Simulation summary

Q: What does DFT-PBEsol give for α-quartz GeO2 (P3121) (+1.6% uniaxial strain along [1-100])?
A: The static dielectric constant is 6.4.
Experiment gives unstrained GeO2 (P42/mnm) a static permittivity of 14.5 (single crystal, in the basal plane, infrared reflectance).

Task: estimate the DFT (r2SCAN) result for RbSrCO3F (P-6m2) (+2% biaxial strain in the (10-10) plane).
Answer: static dielectric constant 7.2

Task: estimate the DFT (r2SCAN) result for ordered Cd₀.₂Zn₀.₈O (R3m) (remark: doubtful).
Answer: static dielectric constant 10.3

Task: estimate the DFT-PBEsol result for B₂AsP (P4̄m2) (SL with (m, n) = (2, 2)) (remark: doubtful).
Answer: static dielectric constant 9.7

Task: estimate the DFT-PBEsol result for K₂BeGeTe₄ (I4̄) ((001) biaxial strain, ε_∥ = +3%, ε_⊥ = 0).
Answer: static dielectric constant 17.0

Q: What does DFT-PBEsol give for SnHf2SiO8 (Immm)?
A: The static dielectric constant is 21.3.

Task: estimate the DFT-PBEsol result for ordered Al₁.₅Ga₀.₅O₃ (Pc) (+1% strain applied along the [010] axis).
Answer: static dielectric constant 13.4

Q: What does DFT (r2SCAN) give for scheelite-type CaMoO₄ ((001) biaxial strain, ε_∥ = +2%, ε_⊥ = 0)?
A: The static dielectric constant is 11.7.
In experiments on unstrained CaMoO4 (I41/a), the static permittivity is 10.79.

Q: What does DFT-PBEsol give for NaLaLiInCl₆ (R3)?
A: The static dielectric constant is 12.3.

Task: estimate the DFT (r2SCAN) result for CdPbF₆ (R3̄) (lattice parameters set to ZnPbF₆ values).
Answer: static dielectric constant 8.9

Task: estimate the DFT-PBEsol result for RbCaH₂F (P4/mmm).
Answer: static dielectric constant 12.7

Task: estimate the DFT-PBEsol result for BeCd₄Se₅ (I4̄) (remark: doubtful).
Answer: static dielectric constant 10.9